When monoclinic Ta2SnO6 (space group C2/c) (uniaxially strained by -2% along [010]) is calculated with r²SCAN+D3(BJ)-ATM, the energy relative to the unstrained cell is 2.484 meV/atom and the uniaxial stress, positive in tension is -3.015 GPa.
When cubic ordered Mo0.375W0.625 (space group Im-3m) is calculated with r2SCAN, the density of states within about 0.2 eV of the Fermi level is 0.476 states/eV per atom.
We ran GW (G0W0 from r²SCAN) on cubic RbVBr6 (space group F-43m) (lattice parameters set to CsVBr6 values) and found that its theoretical band gap is 2.33 eV.
We ran BEEF-vdW on EuMg2Ag4 (space group I4/mmm) and found that its density of states within about 0.2 eV of the Fermi level is 0.588 states/eV per atom, its spin polarisation near the Fermi level is 44.14 % and its largest spin moment on one atom is 6.610 μB.
When tetragonal Sc6Cu2ZnAg3 (space group I4mm) is calculated with HSE06, the theoretical band gap is 0.00 eV.
When cubic HfVIr6 (space group Fm-3m) is calculated with SevenNet-0 (machine-learned potential), the formation energy is -0.59 eV per atom.
When Ti2Co (space group I4/mmm) (+1.2% uniaxial strain along [110]) is calculated with HSE03, the density of states within about 0.2 eV of the Fermi level is 0.618 states/eV per atom, the spin polarisation near the Fermi level is 13.54 %, the largest spin moment on one atom is 1.670 μB, the energy relative to the unstrained cell is 1.351 meV/atom and the uniaxial stress, positive in tension is 2.383 GPa.
When monoclinic niobium diphosphide (space group C2/m) ((001) biaxial strain, ε = +1%) is calculated with r2SCAN, the energy relative to the unstrained cell is 3.062 meV/atom and the mean in-plane stress, positive in tension is 2.931 GPa.
We ran r2SCAN on orthorhombic In5AlP3Sb3 (space group Amm2) (uniaxially strained by +2.4% along [010]) and found that its lattice constant a is 17.92 Å, its lattice constant b is 5.775 Å, its lattice constant c is 5.703 Å, its density is 5.963 g/cm³, its mean distance to the nearest neighbour is 2.710 Å and its shortest distance from P to its first shell of neighbours is 2.566 Å.
We ran LDA on cubic WNi7 (space group Fm-3m) (remark: doubtful: it includes the strain energy of another functional's geometry) and found that its formation energy is -0.01 eV per atom.
We ran PBEsol on hexagonal cadmium(II) selenide (space group P63/mmc) (initial structure: NiAs type) (remark: doubtful: it includes the strain energy of another functional's geometry) and found that its formation energy is -0.45 eV per atom. When CdSe (α, P63mc) is measured, the formation enthalpy is -136.4 kJ/mol (298.15 K, emf).
We ran BEEF-vdW on trigonal Fe7Ni2 (space group P-3m1) ((0001) biaxial strain, ε = +3.6%) and found that its theoretical band gap is 0.00 eV.
We ran PBEsol on A15 V3Ge ([110]–[001] shear strain: +5.4%) and found that its density of states within about 0.2 eV of the Fermi level is 1.392 states/eV per atom, its energy relative to the unstrained cell is 5.065 meV/atom and its shear stress is 3.106 GPa.
We ran HSE06 on orthorhombic Ti2Rh2Co2ZnAl (space group Imma) and found that its theoretical band gap is 0.00 eV.
We ran HSE06 on monoclinic Sn5CdSe6 (space group C2/m) (lattice parameters set to Sn5GeSe6 values) and found that its theoretical band gap is 0.32 eV.
When CoNi4Cu3 (space group P3m1) (on the lattice of CoAg4Cu3) is calculated with PBEsol, the theoretical band gap is 0.00 eV.
When LiICl2 (space group P63/mmc) is calculated with HSE06, the volume is 27.6 Å³ per atom.
When rhombohedral Au2AlGaO4 (space group R-3m) is calculated with MACE-MPA-0+D3(BJ) (machine-learned potential), the elastic constant C44 is 36.13 GPa, the Poisson's ratio (Hill average) is 0.329, the longitudinal speed of sound in a polycrystal is 4.979 km/s, the transverse speed of sound in a polycrystal is 2.511 km/s and the elastic Debye temperature is 368.9 K.
We ran r2SCAN on monoclinic Nb2Se3 (space group P21/m) (+3.6% biaxial strain in (100), no Poisson relaxation) and found that its density of states within about 0.2 eV of the Fermi level is 0.517 states/eV per atom, its energy relative to the unstrained cell is 27.27 meV/atom and its mean in-plane stress, positive in tension is 5.304 GPa.
When hexagonal ScTiCu (space group P-62m) is calculated with HSE06 (remark: doubtful: it includes the strain energy of another functional's geometry), the formation energy is -0.06 eV per atom.
We ran PBEsol on monoclinic Y3GaSe2 (space group C2/c) (remark: doubtful: it relaxed to a cell whose proportions differ from the given one's by over 8%) and found that its formation energy is -1.49 eV per atom.
We ran PBEsol+SOC on K3CeAs2S8 (space group P21/c) (on the lattice of K3CeP2S8) and found that its net magnetic moment is 0.07 μB per atom.
When monoclinic V2Bi5O12 (space group C2/m) (spin-unpolarized) is calculated with r2SCAN, the lattice constant a is 12.60 Å, the lattice constant b is 5.925 Å, the lattice constant c is 7.467 Å, the density is 8.337 g/cm³ and the mean distance to the nearest neighbour is 2.100 Å.
We ran HSE06 on rhombohedral MgPb4S5 (space group R-3m) and found that its formation energy is -0.71 eV per atom.
We ran r2SCAN on NiPt (space group Pmma) (at 6 GPa) and found that its net magnetic moment is 0.66 μB per atom. In the lab, Ni0.5Pt0.5 (alloy, Fm-3m) at ambient pressure shows a saturation moment per atom of 0.22 μB (average moment per atom).
We ran BEEF-vdW on monoclinic Mg8Pt4Pd2ZnAu (space group P2/m) and found that its density of states within about 0.4 eV of the Fermi level is 0.351 states/eV per atom.
When monoclinic Ag4SiCS6 (space group Pm) is calculated with r2SCAN, the mean distance from the S site to its first shell of neighbours is 1.970 Å.
We ran MACE-MPA-0 (machine-learned potential) on SC16 gallium monoarsenide (uniaxially strained by -1% along [110]) and found that its energy relative to the unstrained cell is 0.554 meV/atom and its uniaxial stress, positive in tension is -0.799 GPa.
When rhombohedral Bi3Se4 (space group R-3m) is calculated with LDA (remark: doubtful: it includes the strain energy of another functional's geometry), the formation energy is -0.24 eV per atom. In experiments on it, the formation enthalpy is -204.5 kJ/mol (powder, 298 K, EMF of concentration cells).
We ran WC on monoclinic Nb2MoSe8 (space group C2/m) (remark: doubtful: it includes the strain energy of another functional's geometry) and found that its formation energy is -0.23 eV per atom.
When trigonal Co2AlGa2 (space group P-3m1) is calculated with MACE-MPA-0 (machine-learned potential), the bulk modulus is 122 GPa.
We ran MACE-MPA-0 (machine-learned potential) on Sn5Si10C (space group P3m1) and found that its volume is 23.3 Å³ per atom.